DFT results

| formula | space group | case | experiment | functional | remark | result |
|---|---|---|---|---|---|---|
| hexagonal delafossite YCuO2 | - | pressure: 2.5 GPa | YCuO2 (phase not stated) at ambient pressure: optical gap = 3.5 eV | hybrid DFT (HSE06) | - | calculated electronic band gap 4.2 eV |
| Lu2S3 | R-3, #148 | - | Lu2S3 (R-3c): highest zone-centre phonon = 312 cm⁻¹ (doped, highest Raman peak) | DFT (r2SCAN) | without LO-TO splitting | highest-frequency Γ mode without LO–TO splitting 347 cm^-1 |